compound & space group & system & theory & remark & result & experimental value \\
\hline
NaLiTa2O6 & Pmm2 & - & MACE-MPA-0 (machine-learned potential) & without LO-TO splitting & maximum zone-center phonon frequency (no LO-TO splitting) 876 cm^-1 & - \\
cubic perovskite RbZnF3 & Pm-3m & +0.5% biaxial strain in the (111) plane & PBE & - & unit-cell parameter a 4.197 angstrom; density 4.670 g cm⁻³; nearest-neighbor distance averaged over all atoms 2.270 angstrom; d$_{min}$(Rb–first shell) 2.959 angstrom; first-shell Rb bond distance (max.) 2.976 angstrom; out-of-plane strain ε$_{⊥}$ for the (111) orientation -0.372 % & unstrained RbZnF3 (Pm-3m): a = 4.122 Å \\
Co$_{2}$Ag$_{2}$In$_{3}$Al$_{3}$ & Pm & -4.5% biaxial strain in the (001) plane, other dimensions held & vdW-DF-C09 & doubtful & electronic DOS in a window of about ±0.2 eV centered on the Fermi energy 0.304 states/eV per atom; strain energy per atom 61.26 meV per atom & - \\
WPCl & - & 2D form, +4% biaxial strain in its plane & HSE06@PBE & doubtful & electron affinity χ 5.10 eV & - \\
lithium metathiogermanate & Cmc2$_{1}$ & - & rSCAN & - & CBM effective mass 0.74 m_0 & - \\
zinc-blende GaN & F-43m & - & r2SCAN & - & density 6.078 g cm⁻³; nearest-neighbor distance averaged over all atoms 1.951 angstrom; unit-cell parameter a 4.506 angstrom; mean distance between the nitrogen site and the 4 closest atoms 1.951 angstrom & density = 6.095 g/cm³ (zincblende), a = 4.5 Å (cubic) \\
Na$_{6}$ZnSb$_{2}$ & C2/m & - & PBEsol & - & density 2.995 g cm⁻³; nearest-neighbor distance averaged over all atoms 2.996 angstrom; unit-cell parameter a 9.171 angstrom; b lattice parameter 5.309 angstrom; c-axis length 10.62 angstrom; ∠(a, c) of the conventional cell 106.7 degrees & - \\
Ta2W3CN4 & I4/mmm & - & PET-MAD-S 1.6 (machine-learned potential) & - & enthalpy of formation -0.38 eV per atom & - \\
MnFe$_{3}$ & P$\bar{6}$m2 & - & r2SCAN & doubtful & total energy with respect to the Cmmm structure -82.62 meV per atom & - \\
Sr$_{2}$TiZrO$_{6}$ & P4/mmm & - & PBEsol & - & calculated minimum direct band gap 2.083 eV & - \\
palladium & R$\bar{3}$m & - & MACE-MPA-0 (machine-learned potential) & - & lowest zone-centre optic mode frequency (negative when imaginary) 64.54 cm^-1 & - \\
HfWO$_{5}$ & Pmn2$_{1}$ & - & MACE-MPA-0 (machine-learned potential) & - & bulk modulus 173 GPa & - \\
CuAl2-type Ta2Ni & I4/mcm & - & LDA & - & electronic DOS in a window of about ±0.2 eV centered on the Fermi energy 1.026 states/eV per atom & - \\
Sc2InN3 & I4/mmm & - & PET-MAD-S 1.6 (machine-learned potential) & without LO-TO splitting & maximum zone-center phonon frequency (no LO-TO splitting) 581 cm^-1 & - \\
InGa$_{5}$PAs$_{5}$ & Cm & -1.5% biaxial strain in the (010) plane & MACE-MPA-0+D3(BJ) (machine-learned potential) & - & atomic volume 23.0 Å³ per atom & - \\
BiPb$_{2}$TaO$_{6}$ & Pmm2 & - & PBE & doubtful: it includes the strain energy of another functional's geometry & enthalpy of formation -1.61 eV per atom & - \\
TaNb3N4 & P3m1 & - & PET-OMAD-S (machine-learned potential) & - & G$_{Hill}$ 124.6 GPa; polycrystalline Young's modulus (Hill) 328.9 GPa; single-crystal elastic constant C11 421.3 GPa; single-crystal elastic constant C12 213.2 GPa; single-crystal elastic constant C13 247.2 GPa; single-crystal elastic constant C33 497.7 GPa & - \\
lutetium pyrosilicate & C2/m & on the lattice of In2Si2O7 & PBE & - & nearest-neighbor distance averaged over all atoms 1.734 angstrom; mean distance between the lutetium site and the 6 closest atoms 2.206 angstrom & - \\
Li$_{2}$NbAsO$_{6}$ & R3 & +3% uniaxial strain along [0001], other dimensions held & HSE06@PBE & - & calculated minimum direct band gap 4.787 eV & - \\
Nb4BCO2 & P-3m1 & - & SevenNet-0 (machine-learned potential) & - & lowest zone-centre optic mode frequency (negative when imaginary) 20.95 cm^-1 & - \\
NbZrC$_{2}$ & P4/mmm & on the lattice of HfZrC2 & PET-MAD-S 1.6 (machine-learned potential) & - & lowest zone-centre optic mode frequency (negative when imaginary) 162.9 cm^-1 & - \\
Pb$_{5}$SnS$_{4}$Se$_{2}$ & C2/m & -3% uniaxial strain along [010] & r2SCAN & doubtful: the gap is so narrow that the bands may be inverted & CBM effective mass 0.15 m_0 & - \\
Hf$_{4}$CN$_{3}$ & Cmmm & - & PBEsol & - & first-shell Hf bond distance (max.) 2.276 angstrom & - \\
CuAlSiSe$_{4}$ & Ama2 & - & r2SCAN & doubtful: it includes the strain energy of another functional's geometry & energy relative to the ordered I$\bar{4}$ structure 151.5 meV per atom & - \\
VSnAs$_{2}$Cl$_{2}$ & P2/m & - & HSEsol & - & net magnetic moment μ 0.24 μ_B/atom & - \\
YAuOSe & R3m & - & MACE-MPA-0 (machine-learned potential) & - & lowest zone-centre optic mode frequency (negative when imaginary) 29.14 cm^-1 & - \\
AgCuSn2 & P-6m2 & - & PBE & - & enthalpy of formation 0.01 eV per atom & - \\
AlWMo$_{2}$ & P2/m & - & PET-OMat-S (machine-learned potential) & - & atomic volume 15.6 Å³ per atom & - \\
AgWO3 & Pm-3m & - & PBE & - & polycrystalline longitudinal sound velocity 5.726 km s⁻¹; transverse wave speed c$_{T}$ in a polycrystalline solid 2.618 km s⁻¹; Debye characteristic temperature from elastic data 383.5 K & - \\
InGaSb2 & P3m1 & +1% biaxial strain in the (0001) plane & SevenNet-0 (machine-learned potential) & without LO-TO splitting & maximum zone-center phonon frequency (no LO-TO splitting) 168 cm^-1 & - \\
gallium bismuthide & P6$_{3}$/mmc & - & LDA & - & calculated band gap 0.00 eV & - \\
Pd2GeIn & C222 & at 2.5 GPa & r2SCAN & - & calculated band gap 0.00 eV & - \\